Simulation summary

When SnSiO4 (No. 4) (+1.5% axial strain in the [001] direction) is calculated with PBEsol (remark: doubtful), the hole effective mass (harmonic mean over directions) is 5.115 m_e.
As measured, Ni0.75Au0.25 (alloy, Fm-3m) has a saturation moment per atom of 0.32 μB (quenched solid solution, from saturation magnetisation extrapolated to 0 K). When Ni3Au (No. 44) is calculated with PBEsol, the total magnetic moment per atom is 0.39 μ_B/atom.
When Au4CuAgSn6 (P3m1) (+1.5% uniaxial strain along [0001], other dimensions held) is calculated with revPBE, the theoretical band-gap energy is 0.00 eV.
We ran r2SCAN0 on ScAlN2 (No. 123) ((001) plane strained biaxially by +1%) and found that its theoretical band-gap energy is 2.93 eV.
As measured, Ni2Si (Pnma) has a = 4.99, b = 3.72, c = 7.03 Å (diffraction, on the paper's own axes) and a density of 7.23 g/cm³ (orthorhombic). We ran PBEsol on orthorhombic Ni2Si and found that its a-axis length is 4.905 Å, its lattice parameter b is 3.708 Å, its length of lattice vector c is 7.005 Å, its density ρ is 7.585 g/cm3 and its average nearest-neighbor distance is 2.302 Å.
We ran LDA on a two-dimensional crystal of Zr2S3Se (remark: doubtful: it includes the strain energy of another functional's geometry) and found that its formation energy from the elements is -1.55 eV/atom.
We ran LDA+SOC on a sheet of InSb (remark: doubtful) and found that its electronic density of states near the Fermi level (within about 0.2 eV) is 0.511 states/eV per atom.
We ran PBEsol on TiSiC2 (No. 156) (constrained to the HfSiC2 lattice) and found that its theoretical direct gap Eg,dir is 1.231 eV.
Experiment gives Y2In (P63/mmc) a volume of 28.26 Å³/atom (diffraction). We ran vdW-DF-cx on Y2In (No. 194) and found that its volume per atom is 27.4 Å3/atom.
When SrCoSeO2 (No. 123) is calculated with PBE, the density ρ is 5.374 g/cm3, the average nearest-neighbor distance is 2.268 Å, the a-axis length is 4.024 Å, the length of lattice vector c is 4.915 Å and the average distance from the Se site to its 2 nearest neighbors is 2.458 Å.
We ran PBE on a two-dimensional crystal of GeSSe and found that its average nearest-neighbor distance is 2.495 Å, its geometric thickness (center to center of the outermost atoms) is 2.908 Å, its a-axis length is 3.540 Å and its average distance from the Ge site to its 6 nearest neighbors is 2.509 Å.
We ran PBE on Pb2ZrTiO6 (No. 107) (+0.5% axial strain in the [001] direction) and found that its hole effective mass (harmonic mean over directions) is 0.556 m_e, its strain energy per atom is -0.039 meV/atom and its tension-positive uniaxial stress is 0.073 GPa.